Task: estimate the HSE result for MgHfN2 (I41/amd).
Answer: calculated band gap 1.80 eV

Q: What does r²SCAN give for Ba2Te2SeS (P1) (-2.4% biaxial strain in the (001) plane)?
A: The calculated band gap is 0.42 eV.

Task: estimate the RS-DDH result for Rb2K2Au4Se3S (Imm2).
Answer: calculated band gap 3.30 eV

Task: estimate the MN15 result for BiCa2Br (R-3m) (-1% uniaxial strain along [0001]).
Answer: calculated band gap 1.81 eV

Task: estimate the LDA result for Mn2VNb (Fm-3m).
Answer: calculated band gap 0.00 eV

Q: What does PBE0-1/3 give for LiNbO3 (lithium niobate) (P-1)?
A: The calculated band gap is 6.69 eV.
In experiments on LiNbO3 (R3c), the band gap is 3.76 eV (powder, diffuse reflectance).

Q: What does r²SCAN give for PtAgNaF6 (P312)?
A: The calculated band gap is 2.18 eV.

Task: estimate the SCAN result for AlWTaTi (F-43m).
Answer: calculated band gap 0.00 eV

Q: What does GW (G0W0 from r2SCAN) give for AgAlS2 (Pna21)?
A: The calculated band gap is 3.47 eV.
Experimentally, AgAlS2 (I-42d) has a band gap of 3.13 eV (single crystal, room-temperature gap).

Task: estimate the r2SCAN+D3(BJ)-ATM+SOC result for AlPd3Pt4 (I4/mmm).
Answer: calculated band gap 0.00 eV

Task: estimate the GGA-PBEsol result for SnHf3O8 (Immm).
Answer: calculated band gap 2.68 eV

Q: What does r²SCAN give for Pt2SiGe (Pmc21)?
A: The calculated band gap is 0.00 eV.